crystal & space group & case & theory & remark & result & measured \\
\hline
Zr$_{2}$HF & P-4m2, tetragonal & - & MACE-MPA-0 (machine-learned potential) & doubtful: it relaxed to a cell whose proportions differ from the given one's by over 8% & lowest optical phonon frequency at Γ (imaginary shown as negative) 115.2 cm^-1 & - \\
AgFeOS & R3m, rhombohedral & - & DFT-PBE & - & density of states N(E) averaged over approximately E$_{F}$ ± 0.2 eV 0.638 states/eV per atom; average Fermi velocity 2.512 10⁵ m/s; spin polarisation near the Fermi level -41.85 %; maximum atom-resolved spin moment 2.354 μB & - \\
MgZnO$_{2}$ & P-3m1, trigonal & uniaxially strained by +2.4% along [11-20] & HSE06@PBE & - & computed energy band gap 3.67 eV & MgZnO2 (alloy, P63mc): band gap = 4.5 eV (film) \\
InSbSe$_{3}$ & R3m, rhombohedral & (0001) in-plane biaxial strain of -0.75% & rVV10 & - & atomic volume 27.2 Å³ per atom & - \\